Simulation summary

- orthorhombic SnZnCa [Pnma, #62], (001) slab, 15.9 Å film: AM05 calculated band gap E_g 0.00 eV
- SnSi6CGe6 [Cm], Bi substituting for Ge (site 6 of 6), 1 in 18: DFT (LDA) (remark: doubtful: it includes the strain energy of another functional's geometry) substitution energy 1.19 eV
- γ-MnP₄: PBEsol+DMFT maximum long-time d-shell magnetic moment in the paramagnetic phase 0.089 μ_B, maximum equal-time d-shell moment 1.688 μ_B
- orthorhombic RbIO₃ [Pmn2₁, #31]: DFT-PBEsol calculated band gap E_g 2.32 eV [experimental value: RbIO3 (R3m): optical gap = 4.0 eV (at an unstated temperature)]
- beta-FeB [Pnma], (001) surface, 4.0 Å film: DFT (LDA) DOS near E_F (about ±0.2 eV) 0.469 states/eV per atom, spin polarization near the Fermi level -36.12 %, largest on-site spin moment 2.375 μ_B
- A15 Fe: hybrid DFT (HSE06) net magnetic moment μ 2.89 Bohr magnetons per atom [experimental value: Fe (phase not stated): saturation moment per atom = 2.2 μB (300 K, bulk value)]
- monoclinic NbTaLu₂O₈ [C2, #5]: DFT (r2SCAN) formation energy -3.51 eV per atom
- orthorhombic Mo₆NbTaTi [Fmm2, #42], (110) slab, 8.6 Å film: hybrid DFT (HSE06) calculated band gap E_g 0.00 eV
- rhombohedral Ca₂SCl₂ [R3̄m, #166], sulfur-site selenium (SeS), 1 in 7: HSE06+D3(BJ) (remark: doubtful: it includes the strain energy of another functional's geometry) substitution energy 0.44 eV
- tetragonal Fe₂VSc [P4/mmm, #123], (110) slab, 4.1 Å film: DFT (r2SCAN) (remark: doubtful) mean nearest-neighbor separation 2.434 Å, film thickness (nucleus to nucleus) 2.826 Å, shortest nearest-neighbor distance 2.331 Å
- cubic PbCoNb [F4̄3m, #216]: SevenNet-0 (machine-learned potential) v_L (polycrystal) 4.106 km/s, transverse sound velocity v_t of the polycrystalline aggregate 1.563 km/s, Debye temperature from elastic constants 199.8 K
- monoclinic Ni₃Pt [C2/m, #12], (010) slab, 5.2 Å film: DFT-PBEsol mean nearest-neighbor separation 2.416 Å, film thickness (nucleus to nucleus) 3.825 Å, shortest nearest-neighbor distance 2.391 Å
- Au5In [P2/m]: WC DOS near E_F (about ±0.2 eV) 0.286 states/eV per atom
- VPd [P4/nmm]: DFT (r2SCAN) cell volume per atom 14.2 Å3/atom
- tetragonal MoZr₅ [P4/mmm, #123], (110) slab, 9.3 Å film: r2SCAN+SOC WF 4.01 eV
- Ag2TeO3 [P21/c], (001) surface, 7.2 Å film: hybrid DFT (HSE06) EA 2.80 eV
- Sc2FeAl4Si2 [I4/mmm]: DFT (r2SCAN) a-axis lattice constant 3.985 Å, lattice parameter c 18.75 Å
- tetragonal NiCo₅Mn₄ [P4/mmm, #123]: DFT-PBEsol a-axis lattice constant 2.803 Å, lattice parameter c 13.93 Å, mass density 8.696 g/cm³, mean nearest-neighbor separation 2.414 Å, mean Ni–neighbor distance (8 nearest neighbors) 2.430 Å
- Rb2KRhF6 [Fm-3m], Ag substituting for K, 1 in 4: B1WC calculated largest energy gap near the Fermi level 3.104 eV, calculated electronic gap between occupied and empty levels 3.104 eV
- orthorhombic Rh₅NbZr₆ [Immm, #71], (001) slab, 13.7 Å film: hybrid DFT (HSE06) (remark: doubtful: it includes the strain energy of another functional's geometry) specific surface energy 1.59 J/m²
- rhombohedral ZnLaPS [R3̄m, #166], neutral zinc vacancy (VZn), 32-atom cell, from the pure elements: DFT-PBEsol (remark: doubtful) defect formation enthalpy ΔH_f 2.30 eV
- monoclinic Sr₅N₂S₂ [C2/m, #12]: PET-OMAD-S (machine-learned potential) Hill-averaged shear modulus G_H 25.81 GPa, Young's modulus (Voigt–Reuss–Hill average) 66.11 GPa, Poisson's ratio (Hill) 0.281, v_L (polycrystal) 4.600 km/s, transverse sound velocity v_t of the polycrystalline aggregate 2.540 km/s, Debye temperature from elastic constants 290.3 K
- tetragonal AlFeLa₂O₆ [I4/m, #87], (100) slab, 5.4 Å film: DFT-PBEsol (remark: not the ground state) calculated band gap E_g 0.30 eV
- orthorhombic In₂Hf [Cmmm, #65], (010) slab, 6.7 Å film: AM05 (remark: doubtful) DOS near E_F (about ±0.2 eV) 0.505 states/eV per atom
- tetragonal AuPdV [I4mm, #107], (110) slab, 7.8 Å film: DFT-PBEsol specific surface energy 1.92 J/m²
- hexagonal Co₆SiGe₂ [P6̄2m, #189], germanium-site zinc (ZnGe), 1 in 6: r2SCAN+rVV10 (remark: doubtful: it includes the strain energy of another functional's geometry) substitution energy 0.21 eV
- triclinic Ni₆Ir₂Mn [P1̄, #2], (010) slab, 8.5 Å film: DFT (LDA) (remark: not the ground state) calculated band gap E_g 0.00 eV
- cubic AuIrNb₆ [Pm3̄, #200]: DFT (r2SCAN) Poisson's ratio (Hill) 0.313, v_L (polycrystal) 5.447 km/s, transverse sound velocity v_t of the polycrystalline aggregate 2.840 km/s, Debye temperature from elastic constants 365.2 K
- cubic Al₂CoRh [Fm3̄m, #225], cobalt-site gallium (GaCo), 1 in 8: DFT-PBEsol substitution energy 2.07 eV
- monoclinic BeCsCl₃ [C2/m, #12]: DFT (r2SCAN) m_e* 0.42 m_e
- zinc-blende ZnS [F4̄3m, #216], zinc-site rhodium (RhZn), 12.5% Rh: hybrid DFT (HSE06) a-axis lattice constant 5.441 Å, ⟨d⟩ from the doped site to its 4 NNs 2.389 Å, ΔV/V (per-atom volumes) 0.896 %
- SbScO3 [R3m]: hybrid DFT (HSE06) elastic stiffness constant C44 24.40 GPa, Poisson's ratio (Hill) 0.316, v_L (polycrystal) 5.294 km/s, transverse sound velocity v_t of the polycrystalline aggregate 2.745 km/s, Debye temperature from elastic constants 371.9 K